rock-salt BaS (#225), +2% uniaxial strain along [110], other dimensions held by PBE -> calculated band gap 2.18 eV [experiment: unstrained BaS (Fm-3m): band gap 3.81 eV (an indirect gap, at an unstated temperature)]
Ga2ScAlO6 (P1), +1.5% biaxial strain in the (100) plane by PBE0+D3(BJ)-ATM -> calculated band gap 5.51 eV
4H-Ge (P63/mmc) by r2SCAN+rVV10 -> calculated band gap 0.25 eV
Be3ZnSe4 (#160), on the lattice of Be3ZnS4 by PBEsol0 -> calculated band gap 2.98 eV
ordered MnS0.5Se0.5 (#12), +1.6% uniaxial strain along [001], other dimensions held by HSE06 -> calculated band gap 2.34 eV
tetragonal HfO2, +1.5% biaxial strain in the (001) plane by HSE06@PBE -> calculated band gap 6.29 eV [experiment: unstrained HfO2 (monoclinic, P21/c): band gap 5.7 eV]
Cs6OCl4 (#167), +1% biaxial strain in the (0001) plane by PBE -> calculated band gap 2.02 eV
β-Ga2Se3 by HSE06@PBE -> calculated band gap 1.81 eV [experiment: band gap 2.04 eV (β, 77 K, indirect, electroabsorption)]
ZrSiTe (#129), -1% uniaxial strain along [110] by r2SCAN+rVV10 (remark: doubtful: it relaxed to a cell whose proportions differ from the given one's by over 8%) -> calculated band gap 0.00 eV
CsMnP (#129), spins alternating (001) planes by PBEsol -> calculated band gap 0.00 eV
Ca2Ni6P5 (#139), -1.5% uniaxial strain along [001] by r2SCAN -> calculated band gap 0.00 eV
Ba3SrTa2O9 (#164), +1% biaxial strain in the (11-20) plane by PBEsol -> calculated band gap 3.36 eV
BaZnOS (Cmcm), -3% uniaxial strain along [100], other dimensions held by r2SCAN -> calculated band gap 2.70 eV [experiment: unstrained BaZnOS (Cmcm): band gap 3.9 eV (powder, diffuse reflectance)]
MgNiO2 (#12), -0.75% biaxial strain in the (001) plane by PBE (remark: doubtful) -> calculated band gap 1.12 eV
RuCo3NiSi10 (#8) by PBEsol -> calculated band gap 0.00 eV
Y2Hf2O5Se2 (#139), at 4 GPa by r2SCAN+rVV10 -> calculated band gap 2.53 eV
IrCu (#187), -0.75% uniaxial strain along [1-100] by LDA -> calculated band gap 0.00 eV
ordered Mg0.5Cd0.5Se0.75Te0.25 (#8), +2.4% biaxial strain in the (001) plane, other dimensions held by HSE06@PBE -> calculated band gap 1.64 eV
ZrPtSe4 (P2/m), at 0.5 GPa by r2SCAN+D3(BJ) -> calculated band gap 0.26 eV
Ga2SeS (P-6m2) by GW (G₀W₀@PBE) -> calculated band gap 2.14 eV
TaWMo2Se8 (Pmm2), +2.25% biaxial strain in the (010) plane by vdW-DF-cx -> calculated band gap 0.00 eV
α-MgCl2 by PBE+D3(BJ) -> calculated band gap 5.58 eV [experiment: band gap 7.5 eV (estimated from Cl K X-ray emission and absorption spectra)]
anatase-type ZrO2 by GW (G₀W₀@PBE) -> calculated band gap 5.72 eV [experiment: ZrO2 (phase not stated): band gap 5.8 eV (gate oxide)]
BeZnO2 (#156), +0.75% biaxial strain in the (0001) plane by PBEsol -> calculated band gap 2.11 eV